DFT results

compound & symmetry & system & theory & remark & result & measured \\
\hline
CdTe (cadmium(II) telluride) & Cm & - & hybrid DFT (HSE06) & - & highest Gamma-point phonon wavenumber of the calculated cell 150.0 cm-1 & - \\
BaZnSbH & P3m1 & - & DFT (PBEsol) & - & enthalpy of formation -0.70 eV atom⁻¹ & - \\
Mg5Se4Te & R3m & - & DFT (PBEsol) & - & lowest optical-branch frequency at the BZ center (negative for an imaginary mode) 28.16 cm-1; orientationally averaged electronic relative permittivity εr,∞ 4.993; orientationally averaged refractive index in the long-wavelength limit 2.235 & - \\
CdI2-type silicon(IV) sulfide & P-3m1 & +3% biaxial strain parallel to (0001), zero out-of-plane strain & MACE-MPA-0+D3(BJ) (machine-learned potential) & without LO-TO splitting & ω_max(Γ) 463 cm-1 & unstrained SiS2 (bulk chain structure of edge-sharing tetrahedra, Ibam): highest zone-centre phonon 630 cm⁻¹ (Raman) \\